Computed values

YSb2O4Cl (P4/mmm) / r²SCAN / C13 34.35 GPa / C33 99.29 GPa / C44 26.05 GPa / Poisson's ratio (Voigt–Reuss–Hill average) 0.270 / longitudinal sound velocity v_l (polycrystalline) 5.051 km s⁻¹ / speed of sound (shear waves, polycrystal) 2.835 km s⁻¹
Ba5SrLa2Sn8 (I4/mmm) / WC / DOS near E_F (about ±0.4 eV) 0.698 states/eV per atom
W2Ru5Al (Amm2) / HSE06 / DOS near E_F (about ±0.2 eV) 0.478 states/eV per atom
CaCu2Se2 (P-3m1) / LDA+U / directionally averaged hole effective mass (harmonic mean) 0.246 m_e
LaYScAlO6 (R3), uniaxial [11-20] strain of -0.5% / PBEsol / volume 12.2 A^3/atom
WHf3S4Se4 (Cm), Cm ordered phase, 33% dissimilar pairs / PET-MAD-S 1.6 (machine-learned potential) / Hill-averaged shear modulus G_H 28.43 GPa / Young's modulus (Voigt–Reuss–Hill average) 70.89 GPa / highest Γ-point phonon frequency of the simulation cell 382.4 1/cm / energy per atom referenced to the R3m atomic arrangement -45.90 meV per atom / Poisson's ratio (Voigt–Reuss–Hill average) 0.247 / longitudinal sound velocity v_l (polycrystalline) 3.483 km s⁻¹
orthorhombic BeSiN2 (Pna2_1) / rSCAN / directionally averaged hole effective mass (harmonic mean) 0.824 m_e
EuNi2Sb2 (I4/mmm) / PBEsol+SOC / computed VBM–CBM gap 0.00 eV
Sn2PtS6 (P-3m1) / rev-vdW-DF2 / bulk modulus K 40 GPa
Sc2Ti2CdSb (I4mm) / PBEsol / E_form -0.36 eV atom⁻¹
Fe2Pt (Fd-3m), uudd state / PBEsol (remark: doubtful) / DOS near E_F (about ±0.2 eV) 1.224 states/eV per atom / ΔE vs. the FM-start solution 192.7 meV per Fe atom
bcc Sn (Im-3m) / HSE06 / volume 26.7 A^3/atom; vs expt.: Sn (I41/amd): volume 27.05 Å³/atom (diffraction)